{"compound": "ZnCoLa", "space_group": "P-6m2, hexagonal", "system": "fixed LaIrZn cell", "method": "DFT (r2SCAN)", "remark": "doubtful: the cells may be in different spin or electronic states, so their differences needn't come from the stated change", "lowest q = 0 optical phonon frequency ν_opt (minus sign if imaginary) [cm-1]": 52.96}
{"compound": "AlVTa2N2", "space_group": "P4/nmm, tetragonal", "method": "hybrid DFT (HSE06)", "E_f [eV/atom]": -0.77}
{"compound": "K4H4TeSSe2", "space_group": "Cm, monoclinic", "method": "optB88-vdW", "calculated Eg^dir [eV]": 2.640}
{"compound": "Al3NiIr2Ti3", "space_group": "P-62m, hexagonal", "method": "BEEF-vdW", "incompressibility [GPa]": 168}
{"compound": "HfNbC2", "space_group": "P4/mmm", "method": "DFT-PBEsol", "E_f [eV/atom]": -0.84}
{"compound": "wurtzstannite HgCu2GeS4", "lab value": "HgCu2GeS4 (I-42m): volume = 19.84 Å³/atom (diffraction)", "method": "DFT (r2SCAN)", "volume per atom [Å³ per atom]": 19.9}
{"compound": "Rb2SiH6", "space_group": "Fm-3m", "method": "DFT-PBEsol", "volume per atom [Å³ per atom]": 14.2}
{"compound": "TiAg2SeTe2", "space_group": "Cmc21, orthorhombic", "method": "hybrid DFT (HSE06)", "calculated energy band gap [eV]": 0.90}
{"compound": "Al2In4PSb5", "space_group": "P3m1, trigonal", "system": "biaxial ε∥ = -3%, (0001) plane", "method": "r2SCAN+SOC", "volume per atom [Å³ per atom]": 30.2}
{"compound": "SiSn", "space_group": "R-3m, rhombohedral", "system": "uniaxial strain ∥ [0001]: -1%", "method": "DFT (r2SCAN)", "remark": "doubtful", "Fermi velocity averaged over the Fermi surface [10⁵ m/s]": 4.468}
{"compound": "LGSe", "space_group": "P-4m2, tetragonal", "method": "PBEsol+SOC", "conduction-band effective mass [m_0]": 0.16}
{"compound": "ReTi2V9", "space_group": "Cmmm, orthorhombic", "system": "biaxial ε∥ = +2%, (010) plane", "method": "PET-OMat-S (machine-learned potential)", "remark": "without LO-TO splitting", "highest Γ-point phonon frequency [cm-1]": 263}
{"compound": "Sn3AuNi4", "space_group": "P4/mmm, tetragonal", "method": "DFT (r2SCAN)", "E_f [eV/atom]": 0.01}
{"compound": "Na4OBrI", "space_group": "I4mm, tetragonal", "method": "DFT (r2SCAN)", "E_f [eV/atom]": -1.59}
{"compound": "hafnium diselenide", "space_group": "Pbca, orthorhombic", "method": "DFT-PBEsol", "E_f [eV/atom]": -1.19}
{"compound": "W2CuPt", "space_group": "P4/mmm", "method": "PET-MAD-S 1.6 (machine-learned potential)", "incompressibility [GPa]": 246}
{"compound": "Sn2AlMgBa", "space_group": "I-4m2, tetragonal", "system": "+1.5% shear, axes [001] and [100]", "method": "TASK", "density of states within about 0.2 eV of the Fermi energy [states/eV per atom]": 0.348}
{"compound": "Al2Pt2LaSc", "space_group": "P-3m1, trigonal", "method": "vdW-DF3-opt1", "volume per atom [Å³ per atom]": 19.8}
{"compound": "GaAgAu2", "space_group": "I4/mmm, tetragonal", "method": "PET-OMat-S (machine-learned potential)", "remark": "doubtful: it relaxed to a cell whose proportions differ from the given one's by over 8%; without LO-TO splitting", "highest Γ-point phonon frequency [cm-1]": 137}
{"compound": "Au2CuLa4Ge", "space_group": "Pmm2, orthorhombic", "method": "MACE-MPA-0 (machine-learned potential)", "shear modulus (VRH average) [GPa]": 13.51, "Hill-averaged Young's modulus [GPa]": 37.17, "highest Γ-point phonon frequency of the simulation cell [cm-1]": 129.9, "La4Au3Ge–La4Cu3Ge mixing energy (Pmm2 endmembers as reference) [meV atom⁻¹]": 5.168, "Hill-averaged Poisson ratio": 0.376, "vL (polycrystal) [km/s]": 2.876}
{"compound": "Pt4CdSc", "space_group": "F-43m, cubic", "method": "optB88-vdW", "density of states within about 0.2 eV of the Fermi energy [states/eV per atom]": 0.379}
{"compound": "ZnMg2Te3", "space_group": "Cmc21, orthorhombic", "method": "DFT-PBEsol", "lattice thermal conductivity (κxx + κyy + κzz)/3 at 300 K [W/(m K)]": 6.488, "orientation-averaged phonon thermal conductivity at 300 K for isotopically pure material [W/(m K)]": 6.651}
{"compound": "Li2SiSeS2", "space_group": "Cc, monoclinic", "method": "DFT-PBEsol", "low-frequency dielectric constant": 7.2}
{"compound": "Al4Pt2Ru", "space_group": "R-3m, rhombohedral", "system": "uniaxial strain ∥ [0001]: +2%", "method": "PET-OMAD-S (machine-learned potential)", "lowest q = 0 optical phonon frequency ν_opt (minus sign if imaginary) [cm-1]": 95.99}